First-principles data

Task: estimate the DFT-r2SCAN result for SnNaP (P63mc) (remark: doubtful: it includes the strain energy of another functional's geometry).
Answer: ΔE_f -0.4 eV/atom

Task: estimate the SevenNet-l3i5 (machine-learned potential) result for Si3SnC2 (P321).
Answer: ΔE_f 0.3 eV/atom

Task: estimate the DFT-PBE result for MoW3Si8 (Cmmm).
Answer: ΔE_f -0.4 eV/atom

Task: estimate the DFT-PBE result for Ni2PtPdTi4Si4 (Pm).
Answer: ΔE_f -0.9 eV/atom

Task: estimate the PET-OMAD-S (machine-learned potential) result for Al7GaAs4Sb4 (Cm).
Answer: ΔE_f -0.2 eV/atom

Task: estimate the DFT-PBEsol result for Ga3InAl2AsN5 (P3).
Answer: ΔE_f -0.6 eV/atom

Q: What does DFT (LDA) give for Zr2S2SeTe (Pm) (remark: doubtful: it includes the strain energy of another functional's geometry)?
A: The ΔE_f is -1.4 eV/atom.

Q: What does DFT-PBE give for GeSi3C3Sn (Pm)?
A: The ΔE_f is 0.3 eV/atom.

Task: estimate the MACE-MPA-0 (machine-learned potential) result for GeSi2C2Sn (I-4m2) (remark: doubtful: it relaxed to a cell whose proportions differ from the given one's by over 8%).
Answer: ΔE_f 0.4 eV/atom

Q: What does DFT-PBEsol give for Al6S7 (P21/m)?
A: The ΔE_f is -0.9 eV/atom.

Task: estimate the PBE+D3 result for Al2NP (R3m) (remark: doubtful: it includes the strain energy of another functional's geometry).
Answer: ΔE_f -0.8 eV/atom

Task: estimate the PW91 result for PdPtGe2 (Pmn21) (remark: doubtful: it includes the strain energy of another functional's geometry).
Answer: ΔE_f -0.5 eV/atom

Experimentally, SiC (3C, F-43m) has a formation enthalpy of -66.9 kJ/mol, or -0.347 eV/atom (300 K).
Task: estimate the PBEsol+D3(BJ) result for wurtzite SiC (remark: doubtful: it includes the strain energy of another functional's geometry).
Answer: ΔE_f -0.3 eV/atom

Q: What does DFT-r2SCAN give for Mo4SSeTe6 (Pm) (remark: doubtful: it includes the strain energy of another functional's geometry)?
A: The ΔE_f is -0.4 eV/atom.

Task: estimate the DFT-PBE result for SrRuO3 (I4/mcm) (remark: doubtful: it includes the strain energy of another functional's geometry).
Answer: ΔE_f -1.8 eV/atom

Q: What does DFT-PBEsol give for WMnCo2P2 (Pmn21) (remark: doubtful: it includes the strain energy of another functional's geometry)?
A: The ΔE_f is -0.6 eV/atom.

Task: estimate the DFT-PBE result for KLi4TaO5 (P-1) (remark: doubtful: it includes the strain energy of another functional's geometry).
Answer: ΔE_f -2.3 eV/atom

Q: What does r²SCAN+D3(BJ) give for WNbS2Se2 (Pm)?
A: The ΔE_f is -1.0 eV/atom.

Task: estimate the AM05 result for Cs3LaLu2S6 (C2/m) (remark: doubtful: it includes the strain energy of another functional's geometry).
Answer: ΔE_f -1.8 eV/atom

Q: What does DFT-PBE give for ZnCdMgO3 (Cmc21)?
A: The ΔE_f is -1.7 eV/atom.

Q: What does DFT-PBEsol give for Pd6Pt2GeSi7 (Pm)?
A: The ΔE_f is -0.6 eV/atom.

Task: estimate the DFT-PBE result for wolframite TaInO4 (P2/c).
Answer: ΔE_f -2.3 eV/atom

Q: What does DFT (LDA) give for Au4PbSiP4 (Amm2)?
A: The ΔE_f is 0.0 eV/atom.

Q: What does DFT-PBE give for Pb4S2SeTe (R3m)?
A: The ΔE_f is -0.5 eV/atom.

Experimentally, TiSi2 (Fddd) has a formation enthalpy of -160 kJ/mol (mass spectrometry).
Task: estimate the revPBE result for C54 TiSi2 (remark: doubtful: it includes the strain energy of another functional's geometry).
Answer: ΔE_f -0.5 eV/atom

Task: estimate the SevenNet-0+D3(BJ) (machine-learned potential) result for a nanosheet of GaTlSSe (P3m1) (1-layer).
Answer: ΔE_f -0.3 eV/atom

Task: estimate the DFT-PBEsol result for BeFeCo2 (Fm-3m).
Answer: ΔE_f -0.2 eV/atom

Task: estimate the PET-OMAD-S+D3(BJ) (machine-learned potential) result for Al2ScGaB2N6 (Cm).
Answer: ΔE_f -1.1 eV/atom

Task: estimate the DFT-PBEsol result for Cu2CdSnO4 (C2/m).
Answer: ΔE_f -1.1 eV/atom

Task: estimate the DFT-PBE result for WGeSi (I4mm) (remark: doubtful: it includes the strain energy of another functional's geometry).
Answer: ΔE_f -0.1 eV/atom

Task: estimate the DFT-PBE result for VGaGe2 (P3m1) (remark: doubtful: it includes the strain energy of another functional's geometry).
Answer: ΔE_f 0.2 eV/atom

Q: What does DFT-PBE give for AgYTe2 (P-421m) (remark: doubtful: it includes the strain energy of another functional's geometry)?
A: The ΔE_f is -0.9 eV/atom.